First-principles data

S<sub>2</sub>TaTe<sub>2</sub>W (space group Pm) by PET-MAD-S 1.6 (machine-learned potential) (remark: doubtful: it includes the strain energy of another functional's geometry) => formation energy -0.61 eV per atom
InGaN2 (space group P3m1) by PBE0@PBE => calculated smallest direct gap 1.653 eV [measured: In0.5Ga0.5N (alloy, wurtzite, P63mc): band gap = 1.75 eV (film, 295 K, optical absorption)]
Hg2SSe (space group Cm), -1.2% biaxial strain in the (001) plane by PET-OMAD-S (machine-learned potential) => energy relative to the unstrained cell 1.358 meV/atom, mean in-plane stress, positive in tension -0.691 GPa
MoSe<sub>4</sub>W, sheet, uniaxial strain of +1.2% in the sheet plane, transverse to the shortest primitive vector by DFT-HSE06 => electron affinity 3.59 eV
Hg<sub>2</sub>S<sub>3</sub>Sn<sub>2</sub>Te (space group Pmmm) by PET-OMat-S (machine-learned potential) (remark: without LO-TO splitting) => highest zone-center phonon frequency 202 cm⁻¹
Mn<sub>2</sub>SbTe<sub>5</sub>V, sheet, biaxially strained in plane by +2% by DFT-PBEsol => density of states within about 0.2 eV of the Fermi level 0.570 states/eV per atom, spin polarisation near the Fermi level 53.07 %, largest spin moment on one atom 4.098 μB, energy relative to the unstrained cell 3.385 meV/atom, mean in-plane stress, positive in tension 2.026 N/m
HfN<sub>3</sub>TaTi (space group P-3m1) by DFT (LDA) (remark: doubtful: it includes the strain energy of another functional's geometry) => formation energy -1.92 eV per atom
PtS (platinum(II) sulfide) (space group P4<sub>2</sub>/mmc), (001) plane strained biaxially by +1.5% by PET-MAD-S 1.6 (machine-learned potential) => volume 19.0 Å³ per atom [measured: unstrained PtS (P42/mmc): volume = 18.36 Å³/atom (diffraction)]
hcp silver (space group P6<sub>3</sub>/mmc), -3% biaxial strain parallel to (0001), zero out-of-plane strain by EAM (force field) => energy relative to the unstrained cell 26.83 meV/atom, mean in-plane stress, positive in tension -9.050 GPa
BCoMnO<sub>4</sub> (space group P2<sub>1</sub>/c) by PBE+U => formation energy -2.13 eV per atom
Ge<sub>6</sub>HfSi<sub>5</sub> (space group Cm) by SevenNet-l3i5 (machine-learned potential) => bulk modulus 66 GPa
Co<sub>9</sub>HgPbTl (space group I4mm) by DFT-PBE => largest spin moment on one atom 1.770 μB
Ru<sub>2</sub>TaTi (space group P4/mmm), (100) plane strained biaxially by +3% by DFT-PBEsol => density of states within about 0.2 eV of the Fermi level 0.846 states/eV per atom, energy relative to the unstrained cell 31.07 meV/atom, mean in-plane stress, positive in tension 11.40 GPa
GdMnSe<sub>4</sub>Y (space group P2<sub>1</sub>) by PBE+U => net magnetic moment 0.00 μB per atom
alpha-germanium telluride by DFT (LDA) (remark: without LO-TO splitting) => highest zone-center phonon frequency 120 cm⁻¹ [measured: highest zone-centre phonon = 127 cm⁻¹ (rhombohedral ferroelectric, Raman scattering)]
HfN<sub>2</sub>Zr (space group P4/mmm) by DFT-PBE => elastic constant C13 110.6 GPa, elastic constant C33 562.6 GPa, elastic constant C44 118.8 GPa, Poisson's ratio (Hill average) 0.255, longitudinal speed of sound in a polycrystal 6.686 km/s, transverse speed of sound in a polycrystal 3.837 km/s
Al<sub>4</sub>C<sub>4</sub>Zr (space group P-3m1), -2% uniaxial deformation along [1-100] by DFT-r2SCAN => lattice constant a 3.295 Å, lattice constant c 22.05 Å, density 3.907 g/cm³, mean distance to the nearest neighbour 2.028 Å, shortest distance from Al to its first shell of neighbours 1.916 Å, longest distance from Al to its first shell of neighbours 2.189 Å [measured: unstrained Al4C4Zr (P-3m1): a = 3.325, c = 21.972 Å (X-ray powder diffraction)]
GeMoSi<sub>5</sub>W<sub>2</sub> (space group Cm) by DFT (LDA) => density of states within about 0.2 eV of the Fermi level 0.106 states/eV per atom
AgTi<sub>2</sub> (space group I4/mmm), 1.5 GPa by DFT-PBEsol => volume 16.4 Å³ per atom
CrFe<sub>4</sub> (space group C2/m) by DFT-PBEsol => shortest distance from Cr to its first shell of neighbours 2.419 Å, longest distance from Cr to its first shell of neighbours 2.423 Å
AgAuCu3Al5 (space group Cm), -3% biaxial strain in the (100) plane, other dimensions held by DFT-PBE (remark: doubtful) => energy relative to the unstrained cell 23.88 meV/atom
Al<sub>2</sub>AsBi (space group P-4m2), fixed Al<sub>2</sub>AsSb cell by DFT-r2SCAN => shear modulus (Hill average) 34.53 GPa, Young's modulus (Hill average) 88.86 GPa, elastic constant C11 124.5 GPa, elastic constant C12 30.68 GPa, elastic constant C13 53.79 GPa
Ba2ZrTiO6 (space group P4/mmm), -1% uniaxial strain along [001] by GLLB-SC (remark: doubtful) => hole mass (harmonic mean over directions) 1.627 m_e
Sb<sub>6</sub>Se<sub>5</sub>Te (space group P3m1) by DFT (LDA) (remark: doubtful: the gap is so narrow that the bands may be crossed or inverted) => calculated band gap 0.08 eV